Within LDA, VNbTa2Si2 (Amm2) (at 6 GPa) is found to have a unit-cell parameter a of 4.331 Å, a unit-cell edge length b of 3.339 Å, a cell parameter along the c axis of 12.07 Å, a mass density of 10.69 g/cm³ and a ⟨dNN⟩ of 2.517 Å.

Within PBE+D3(BJ), a sheet of PbI2 (-1% biaxial strain in its plane) is found to have a frequency of the lowest Γ-point optical mode (negative values denote imaginary frequencies) of 64.35 cm-1.

Within RPBE, Co2NiSe4 (Fd-3m) ((001) biaxial strain, ε = -3%) is found to have a DOS near EF (about ±0.4 eV) of 0.479 states/eV per atom.

Within PBEsol, ReTlS4 (I41/amd) is found to have a hole effective mass mh* harmonically averaged over directions of 0.769 m_e.

AlIn5P6 (Cm) ([001] axis strained by -3%, remaining dimensions unchanged) was studied in PBEsol, where its ⟨dNN⟩ equals 2.454 Å, its distance from phosphorus to the closest atom in its first coordination shell equals 2.347 Å and its maximum distance from P to its first-shell neighbors equals 2.535 Å.

A 2D sheet of FeVCl6 (using the VFeBr6 cell parameters) was studied in PBEsol, where its magnetic moment per atom equals 0.38 μB per atom.

Within rev-vdW-DF2, ordered GeS0.5Se0.5 (Pmn21) ((010) biaxial strain, ε = -1.5%) is found to have an E_strain of 3.518 meV atom⁻¹ and a mean biaxial stress (tension positive) of -1.645 GPa.

Fe6PtNi (P4/mmm) (-0.75% uniaxial strain along [110]) was studied in PBEsol, where its unit-cell parameter a equals 3.891 Å, its cell parameter along the c axis equals 6.228 Å, its mass density equals 10.37 g/cm³, its ⟨dNN⟩ equals 2.467 Å, its distance from nickel to the closest atom in its first coordination shell equals 2.442 Å and its maximum distance from Ni to its first-shell neighbors equals 2.442 Å.

Within r2SCAN+D3(BJ), ordered InSe0.25S0.75 (P-3m1) (ordered P-3m1 structure with 17% unlike-atom pairs) is found to have a me* of 0.17 m_e.

Experiment gives VO2 (C2/m) a = 12.093, b = 3.702, c = 6.433 Å (on the paper's own axes) and a density of 4.05 g/cm³ (VO2(B)). Within PBEsol, B-phase VO2 is found to have a unit-cell parameter a of 11.87 Å, a unit-cell edge length b of 3.702 Å, a cell parameter along the c axis of 6.317 Å, a mass density of 4.151 g/cm³, a ⟨dNN⟩ of 1.804 Å and a conventional-cell β of 107.0 deg.

SnTiBa2O6 (P4/mmm) ((001) biaxial strain, ε = -1%) was studied in PBE, where its volume equals 13.7 A^3/atom.

Within PET-MAD-S 1.6 (machine-learned potential), WIrO5 (Amm2) (+2% [010] uniaxial strain) is found to have an E_strain of 5.420 meV atom⁻¹ and a σ_uniaxial (tensile > 0) of 6.585 GPa.

Within LDA, zinc blende Si0.5Ge0.5 (F-43m) is found to have a vL (polycrystal) of 6.454 km s⁻¹, a transverse sound velocity vt of the polycrystalline aggregate of 3.923 km s⁻¹ and a Debye temperature from elastic constants of 470.8 K.

ordered Sn1.5Si1.5Pb2 (Cm) was studied in PBEsol, where its volume equals 31.7 A^3/atom.

Measurements on TiBaO3 (P4mm) at ambient pressure find a smallest direct gap of 3.05 eV (298 K, optical absorption). tetragonal TiBaO3 (P4mm) (4 GPa) was studied in PBE, where its theoretical lowest direct band-gap energy E_dir equals 2.156 eV.

W (Fm-3m) was studied in LAK, where its DOS near EF (about ±0.2 eV) equals 1.193 states/eV per atom and its average Fermi velocity equals 4.442 10⁵ m/s.

Within HSE06, In5GaN6 (P3m1) (-3% uniaxial strain along [11-20], other dimensions held) is found to have a theoretical lowest direct band-gap energy E_dir of 0.862 eV.

NiPd (R-3m) (+1.5% biaxial strain parallel to (0001), zero out-of-plane strain) was studied in PBEsol, where its ⟨dNN⟩ equals 2.601 Å, its distance from palladium to the closest atom in its first coordination shell equals 2.601 Å and its maximum distance from Pd to its first-shell neighbors equals 2.691 Å.

ordered Sn0.5Si0.5O2 (I-4m2) was studied in SevenNet-0 (machine-learned potential), where its volume equals 11.6 A^3/atom.

Within TPSS, Ti2CaPbO6 (I-42m) (remark: doubtful) is found to have a me* of 0.85 m_e.

Experiment gives unstrained MoN (P63mc) a volume of 10.01 Å³/atom (diffraction). delta-MoN (P63mc) ((0001) biaxial strain, ε = +2.4%) was studied in PET-MAD-S 1.6 (machine-learned potential), where its volume equals 10.4 A^3/atom.

Experimentally, unstrained CsCl (Pm-3m) has a band gap of 8.3 eV. Within HSE06@PBE, rock salt CsCl ((001) biaxial strain, ε = +1%) is found to have a theoretical E_gap of 6.20 eV.

Within PBE0@PBE, MoW2O9 (Cmmm) (+1.12% shear, axes [010] and [100]) is found to have a theoretical lowest direct band-gap energy E_dir of 3.184 eV.

Within PET-OMAD-S (machine-learned potential), GaLaSe3 (R3c) (remark: doubtful: it relaxed to a cell whose proportions differ from the given one's by over 8%) is found to have a volume of 28.0 A^3/atom.

Ni3Si (Pm-3m) (using the Ni3Ge cell parameters) was studied in CHGNet 0.3.0 (machine-learned potential), where its bulk elastic modulus equals 150 GPa.

In the lab, unstrained Sn3PO4F3 (R3) shows a band gap of 4.31 eV (powder, 295 K, diffuse reflectance). Within HSE06@PBE, Sn3PO4F3 (R3) (+1.6% [1-100] uniaxial strain) is found to have a theoretical lowest direct band-gap energy E_dir of 5.016 eV.

Within PBEsol, TaHfC2 (R-3m) is found to have an electronic density of states at the Fermi level N(EF) of 0.283 states/eV per atom and an average Fermi velocity of 8.000 10⁵ m/s.

Within MACE-MPA-0+D3(BJ) (machine-learned potential), ordered W0.5Mo0.5Se2 (P-3m1) (-1.5% [11-20] uniaxial strain) is found to have an E_strain of 2.721 meV atom⁻¹ and a σ_uniaxial (tensile > 0) of -2.896 GPa.

Experimentally, MgO (Fm-3m) has a bulk modulus of 162 GPa (300 K). B3 MgO was studied in WC, where its bulk elastic modulus equals 112 GPa.

Within PBE, ordered Sn0.5Ge0.5S (P4mm) (remark: doubtful: it includes the strain energy of another functional's geometry) is found to have a formation energy from the elements of -0.20 eV per atom.

Ti4LaCa2NaO12 (P-42m) (+1.6% biaxial strain parallel to (100), zero out-of-plane strain) was studied in rev-vdW-DF2, where its hole effective mass mh* harmonically averaged over directions equals 1.893 m_e.

In experiments on unstrained InGaP2 (alloy, F-43m), the highest zone-centre phonon is 372 cm⁻¹ (infrared transmission). CuPt-ordered InGaP2 (R3m) (-1.5% biaxial strain in the (0001) plane) was studied in GFN1-xTB (tight binding) (remark: without LO-TO splitting), where its top zone-centre optical mode equals 351 cm-1.